DFT results

cubic Cr4CdSb3O12 (Im-3) by PBE+U → maximum site-projected spin moment 2.880 Bohr magnetons
rhombohedral Li2CdMn3O8 (R-3m) by PBE+U → maximum site-projected spin moment 3.101 Bohr magnetons
τ-manganese aluminum by PET-OMat-S (machine-learned potential) → bulk modulus 139 GPa
monoclinic YSc4InN6 (Cm) by PBEsol → mean atomic volume 11.9 A^3/atom
orthorhombic SnGe (Pmma) by PBE → mean atomic volume 30.1 A^3/atom
hexagonal La5Sb3 (P63/mcm) by PBEsol → ΔH_f -1.02 eV per atom; vs lab value: formation enthalpy -853.7 kJ/mol (300 K, direct-reaction isoperibol calorimetry)
GaS (P-6m2) by PBE0 → calculated lowest direct bandgap 3.293 eV; vs lab value: GaS (P63/mmc): smallest direct gap 2.92 eV (modulated reflectance at room temperature)
tetragonal SnWO5 (I4mm) by LDA → D_calc 5.058 g/cm3, average nearest-neighbor distance 1.834 Å, a-axis length 5.231 Å, lattice constant c 9.181 Å, average distance from the Sn site to its 5 nearest neighbors 1.962 Å
monoclinic silicon(IV) bromide (P21/c) by rev-vdW-DF2 → directional harmonic mean hole mass ⟨1/m_h*⟩⁻¹ 2.668 mₑ
monoclinic InAuS3 (Cc), (001)-plane biaxial strain: +0.75% by PBEsol → electron band mass 0.72 mₑ
orthorhombic InGa3PAs3 (Pmm2), +3% [010] uniaxial strain by PBE → first-shell In bond distance (max.) 2.672 Å, average lateral strain -0.673 %
CrF2 (P21/c), +1.2% biaxial strain in the (100) plane by PBE+D3(BJ) → maximum site-projected spin moment 3.067 Bohr magnetons, elastic strain energy 0.942 meV/atom, average of the two in-plane principal stresses (tension taken as positive) 1.077 GPa; vs lab value: unstrained CrF2 (P21/c): ordered moment 3.96 μB (for Cr, 4.2 K)